Computed values

[DFT-r2SCAN] Au1 Co6 In4 Ni1 (P3m1): net magnetization = 0.84 μB per atom
[DFT-HSE06] Bi2 Fe1 O6 Pb1 (R3): net magnetization = 0.20 μB per atom
[DFT-PBEsol] Al2 C1 La2 Mn2 (C2/m), alternating spin-up and spin-down (010) planes: net magnetization = 0.00 μB per atom
[MGGAC] TaMnIr6 (P4/mmm), spins up-up-down: net magnetization = 0.16 μB per atom
[DFT-r2SCAN] Cu1 F6 Gd1 (R-3m): net magnetization = 1.12 μB per atom
[r2SCAN+D3(BJ)] C4H12Br4FeP (F-43m): net magnetization = 0.23 μB per atom
[DFT-PBEsol] Ag3 Co1 Ni12 (P4/mmm): net magnetization = 0.49 μB per atom
[DFT (LDA)] Al2 Ga3 In1 Mn6 (Cm): net magnetization = 1.17 μB per atom
[DFT-HSE06] ZrCrGaC (P3m1): net magnetization = 0.53 μB per atom
[DFT-HSE06] As1 Fe3 (Pm-3n): net magnetization = 2.22 μB per atom
[DFT-PBEsol] Fe7 Ni1 (I4/mmm): net magnetization = 2.17 μB per atom
[DFT-HSE06] Co1 F6 Ir1 (R-3): net magnetization = 0.50 μB per atom
[DFT-PBEsol] Al3 Cr4 Ta1 (P4/mmm): net magnetization = 1.06 μB per atom
[DFT (LDA)] Cu2 Ga1 Mn1 (P4/mmm): net magnetization = 0.00 μB per atom
[DFT-PBEsol] Ge2 Pu1 (C2/c), uniaxially strained by +2.25% along [001]: net magnetization = 0.00 μB per atom
[DFT (LDA)] Al1 In2 O6 V1 (R3): net magnetization = 0.20 μB per atom
[DFT-PBEsol] S7 Te1 V1 W3 (P3m1), FM state: net magnetization = 0.06 μB per atom
[DFT-PBEsol] Fe1 Ge1 Pb1 (Ima2): net magnetization = 0.55 μB per atom
[r2SCAN+D3(BJ)] C32H22CuN8O4S4 (P1): net magnetization = 0.01 μB per atom
[HISS] F6 Ni1 Pt1 (R-3): net magnetization = 0.25 μB per atom; vs expt.: saturation moment per atom = 0.136 μB (LiSbF6 type, 4.2 K, magnetization vs 1/H)
[DFT-PBEsol] Co2 Ni5 Ru5 (C2/m), cell parameters taken from Fe5Co2Ni5: net magnetization = 0.12 μB per atom
[DFT-PBEsol] Mn1 O6 Pb1 W1 (P312), up-up-down-down spin configuration: net magnetization = 0.00 μB per atom
[DFT-HSE06] C8 Cr1 Ta4 W1 Zr2 (P-1), +1.5% isotropic strain within the (001) plane: net magnetization = 0.15 μB per atom
[DFT-r2SCAN] Ge2 Mn2 U1 (I4/mmm): net magnetization = 2.07 μB per atom; vs expt.: net moment = 1.2 μB/atom (roughly, at a low temperature, by pulsed-field magnetisation, on a single crystal)
[DFT-PBEsol] As2 Gd1 Y1 (R-3m): net magnetization = 1.74 μB per atom
[PBEsol+SOC] C1 Na1 O5 Pu1 (P63/mmc), +3.6% isotropic strain within the (11-20) plane: net magnetization = 0.35 μB per atom
[DFT-PBEsol] Fe1 Ga1 Mo2 N1 (P4/mmm): net magnetization = 0.28 μB per atom
[LAK] B1 In2 La1 Mn2 (P4/mmm): net magnetization = 0.94 μB per atom
[DFT-r2SCAN] As1 C2 Mn4 Sn1 (P-6m2) (remark: not the ground state): net magnetization = 1.26 μB per atom
[LDA (VWN)] gamma-Fe, uniaxially strained by -1% along [110]: net magnetization = 2.42 μB per atom; vs expt.: Fe (fcc, Fm-3m): saturation moment per atom = 2.5 μB (film, metastable fcc, epitaxial, high-spin, lattice constant 3.65 A)
[WC] Fe6AlSi (P4/mmm): net magnetization = 1.65 μB per atom; vs expt.: Fe3Al0.5Si0.5 (alloy, Fm-3m): saturation moment per atom = 1.18 μB (spontaneous magnetisation at 300 K, vibrating sample magnetometer)
[DFT-HSE06] Co5 Mo2 Ni1 (Amm2): net magnetization = 0.69 μB per atom